With LAK, we obtain for orthorhombic TaNb₂C₃ in Immm (uniaxial strain ∥ [001]: -2.25%, transverse dimensions constant) a density of states within about 0.2 eV of the Fermi level of 0.310 states/eV per atom.
Calculations on Heusler MnCo₂Sb in Fm3̄m with PET-OMat-S (machine-learned potential) yield a bulk modulus of 151 GPa.
Calculations on tetragonal HZO in P4̄m2 (-3% equibiaxial strain in (100)) with LAK yield an energy relative to the unstrained cell of 20.99 meV/atom and a mean in-plane stress, positive in tension of -9.860 GPa.
With GGA-PBE, we obtain for monoclinic Sc₃Ga₂N₅ in C2/m a calculated band gap of 1.15 eV.
With GGA-PBE, we obtain for NaCl-type lutetium monosulfide a formation energy of -1.80 eV/atom. In experiments on LuS (Fm-3m), the formation enthalpy is -416.6 kJ/mol (powder, 298 K, Knudsen effusion mass spectrometry with Gibbs-Duhem integration).
With GGA-PBE, we obtain for cubic Cd₂Mn₂O₇ in Fd3̄m (remark: doubtful: it includes the strain energy of another functional's geometry) a formation energy of -1.26 eV/atom.
With Stillinger-Weber (force field), we obtain for orthorhombic ZnHgSTe in Pmm2 a lowest optical phonon at the zone centre (negative if imaginary) of 83.51 cm⁻¹.
Calculations on a 2D sheet of MoSTe with GGA-PBE (remark: doubtful) yield an ionization potential of 5.83 eV.